Rh₂Si (Pnma), (011) surface plane, outer planes as cut: Rh2/Rh2/Rh2/Si2 at depths of 0.0/0.4/1.3/1.4 Å, axes: 5.5 × 3.9 × 7.4 Å / optB88-vdW//rev-vdW-DF2 (remark: not checked against measurements) / vacuum work function 5.01 eV
cobalt disilicide, (112) surface plane, unreconstructed fluorite lattice, miscut from (111), terraces capped by a whole Si-Co-Si triple layer, energetically preferred edge in PBEsol with chemical potentials halfway between their limits, 5-coordinate Si as the most undercoordinated atom, 1 additional Si atom per repeat compared with the bulk and terraces / RPBE on rescaled PBEsol geometries (remark: not checked against measurements) / vacuum work function 4.72 eV
Ir-doped Ta(110) with 0.25 ML Ir substituted in the surface layer / PBEsol (remark: the added element's arrangement is assumed) / vacuum work function 4.61 eV
aluminium (Fm3̄m), (243) surface plane, non-reconstructed, misoriented from the (111) plane / LDA on rescaled PBEsol geometries (remark: not checked against measurements) / vacuum work function 4.29 eV; vs experiment: Al (fcc, Fm-3m): work function 4.08 eV
Cu (Fm-3m), (3 -1 1) surface, unreconstructed, vicinal to (100) / PBEsol (remark: not checked against measurements) / vacuum work function 4.52 eV
Ni2Al3 (P-3m1), (01-11) surface, outer planes as cut: Ni/Al/Al/Ni at depths of 0.0/0.4/1.4/1.8 Å, axes: 4.0 × 4.0 × 4.9 Å / r²SCAN+rVV10//rev-vdW-DF2 (remark: not checked against measurements) / vacuum work function 4.72 eV
vanadium disilicide (P6₂22), (101̄1) surface plane, outer planes as cut: V/VSi/Si/Si2 at depths of 0.0/0.6/1.1/1.7 Å / optB88-vdW//rev-vdW-DF2 (remark: not checked against measurements) / vacuum work function 3.98 eV; vs experiment: VSi2 (P6222): work function 3.2 eV (298 K)
iridium monosilicide (Pnma), (111) surface plane, outer planes as cut: Si/Ir/Ir/Si at depths of 0.0/0.8/1.1/1.9 Å, axes: 5.6 × 3.3 × 6.3 Å / r²SCAN+rVV10//rev-vdW-DF2 (remark: not checked against measurements; the surface reconstructs far from this termination) / vacuum work function 5.01 eV; vs experiment: IrSi (Pnma): work function 5.08 eV (photoemission in UHV)
pseudomorphic Ag overlayer on Mo(110) at 1 ML coverage / PBEsol (remark: the clean slab's structure differs between functionals; the added element's arrangement is assumed) / vacuum work function 4.59 eV
elemental rhodium (Fm3̄m), (501) surface plane, non-reconstructed, misoriented from the (100) plane / RPBE on rescaled PBEsol geometries (remark: not checked against measurements) / vacuum work function 4.67 eV; vs experiment: Rh (fcc, Fm-3m): work function 4.8 eV (photoelectric)
hafnium monosilicide (Pnma), (011) surface plane, outer planes as cut: Hf2/Si2/Si2/Hf2 at depths of 0.0/0.8/1.5/2.3 Å, axes: 6.9 × 3.8 × 5.2 Å / RPBE//rev-vdW-DF2 (remark: not checked against measurements) / vacuum work function 3.19 eV
cobalt metal (P6₃/mmc), (011̄4) surface plane, non-reconstructed, misoriented from the (0001) plane / RPBE on rescaled PBEsol geometries (remark: not checked against measurements) / vacuum work function 4.26 eV; vs experiment: Co (phase not stated): work function 5 eV (typical literature value)
zirconium disilicide (Cmcm), (110) surface plane, outer planes as cut: Zr/Si/Si/Si at depths of 0.0/0.5/1.2/1.6 Å, axes: 3.7 × 14.8 × 3.7 Å / RPBE//rev-vdW-DF2 (remark: not checked against measurements) / vacuum work function 3.06 eV; vs experiment: ZrSi2 (Cmcm): work function 3.8 eV (298 K)
Ru (P63/mmc), (2-1-10) surface, unreconstructed, terrace ending in a close pair of planes, vicinal to (10-10), second lowest-energy edge termination in PBEsol, whose least coordinated atom is Ru with 5 neighbours / r²SCAN+rVV10 on rescaled PBEsol geometries (remark: not checked against measurements) / vacuum work function 4.21 eV; vs experiment: Ru (hcp, P63/mmc): work function 4.52 eV (photoelectric)
copper dialuminide (I4/mcm), (211) surface plane, outer planes as cut: Al/Cu/Cu/Al at depths of 0.0/0.2/1.4/1.6 Å, axes: 6.0 × 6.0 × 4.9 Å / r²SCAN+rVV10//rev-vdW-DF2 (remark: not checked against measurements; the surface reconstructs far from this termination) / vacuum work function 4.54 eV
rhodium monosilicide (Pnma), (101) surface plane, outer planes as cut: Si/Si/Si/Rh2 at depths of 0.0/1.1/1.6/1.8 Å, axes: 5.6 × 3.1 × 6.4 Å / RPBE//rev-vdW-DF2 (remark: not checked against measurements) / vacuum work function 4.89 eV